Computed values

## HfCl₄ (No. 13), +2% strain along the [100] axis, no transverse cell relaxation
PBE+D3(BJ) results
average distance from each atom to its closest neighbor: 2.378 Å
shortest Cl nearest-neighbour distance: 2.309 Å
longest Cl–neighbour distance in the first coordination sphere: 2.648 Å

## MoSiC₂ (No. 156), +1.5% strain applied along the [0001] axis
r2SCAN results
remark: without LO-TO splitting
ω_max(Γ): 781 cm^-1

## Cu₂BaO₂ (No. 141)
PBE results
remark: doubtful: it includes the strain energy of another functional's geometry
formation energy: -1.29 eV atom⁻¹

## LaZn (No. 221)
CHGNet 0.3.0 (machine-learned potential) results
remark: without LO-TO splitting
ω_max(Γ): 100 cm^-1

## Sc₂Ge₂S₅ (No. 164)
rev-vdW-DF2 results
m_e*: 0.38 m₀

## In₄GaAlAs₆ (No. 156)
MACE-MPA-0 (machine-learned potential) results
mean atomic volume: 27.6 Å3/atom

## Au2AgGa (P-6m2)
r2SCAN results
DOS within ~0.2 eV of E_F: 0.208 states/eV per atom
Fermi velocity averaged over the Fermi surface: 11.52 10⁵ m/s

## NaCl-type GaN
PBE results
remark: without LO-TO splitting
ω_max(Γ): 207 cm^-1
measured: GaN (F-43m): highest zone-centre phonon = 552 cm⁻¹

## β-NaBH₄ (No. 137), starting from the P-421c structure
HSE06@PBE results
theoretical E_g (direct): 7.467 eV

## Ni₄TiSiO₈ (No. 216)
rigid-ion Morse (force field) results
remark: without LO-TO splitting
ω_max(Γ): 881 cm^-1

## monoclinic Sr₂ZnWO₆, +0.75% equibiaxial strain in (001)
WC results
theoretical E_g (direct): 3.195 eV

## InBAl₂P₄ (No. 6), same cell size and shape as InBAl₂As₄
LDA results
theoretical energy band gap: 0.84 eV